| formula | space group | case | theory | result | experiment |
|---|---|---|---|---|---|
| Y3Sc2Al2N7 | R3m | substitutional sulfur impurity at the nitrogen site (S_{N}) (site 2 of 7), 1 in 21 | SevenNet-l3i5 (machine-learned potential) | substitutional energy -0.35 eV | - |
| Au5CuSn6 | R-3 | - | PBEsol | average DOS within approximately ±0.4 eV of the Fermi level 0.358 states/eV per atom | - |
| Zr3TiO8 | I-42m | neutral titanium self-interstitial (Ti_{i}), 24-atom cell, from the pure elements | SevenNet-l3i5 (machine-learned potential) | defect formation energy 1.27 eV | - |
| In3PAs2 | Imm2 | (100) face, 4.3 Å film | HSE06 | theoretical smallest valence-to-conduction band gap at the same k-point 2.318 eV | bulk In3PAs2 (alloy, F-43m): band gap 0.7 eV (0 K, transmission edge and photoluminescence) |